Simulation summary

Crystal; Space group; Case; Method; Volume [Å³/atom]; experimental value
ordered Cd0.125Zn0.875Te; R3m; -; bond-order (force field); 28.1; -
Nb2O5 (niobium pentoxide); Pbam; -; GGA-PBEsol; 17.2; Nb2O5 (C2/c): volume = 11.91 Å³/atom (diffraction)
cubic SrVO3; Pm-3m; -1.2% biaxial strain parallel to (110); SevenNet-0 (machine-learned potential); 11.8; unstrained SrVO3 (Pm-3m): volume = 11.32 Å³/atom (diffraction)
Mn2GaAlSn2; P4mm; FM state; GGA-PBE; 17.7; -
ZrLiSiAs; P4/nmm; -; GGA-PBEsol; 16.3; -
HfSi2GeO8; P2/m; -; MACE-MPA-0+D3(BJ) (machine-learned potential); 9.3; -
InP (indium phosphide); P-6m2; -; DFT-LDA; 20.5; InP (F-43m): volume = 25.03 Å³/atom (diffraction)
ordered Sn1.5Si0.5Pb3; R3m; -; PET-OMAD-S (machine-learned potential); 36.9; -
BiTeCl; P63mc; +1% biaxial strain in the (0001) plane; revPBE+D3(BJ); 31.8; -
ScTaMgAs; Pmmn; -; PET-OMAD-S (machine-learned potential); 20.3; -
Ni3B (trinickel boride); Pnma; -; SevenNet-0 (machine-learned potential); 9.4; volume = 9.48 Å³/atom (293 K, diffraction)
TaFe3; Fm-3m; -; MACE-MPA-0 (machine-learned potential); 13.0; -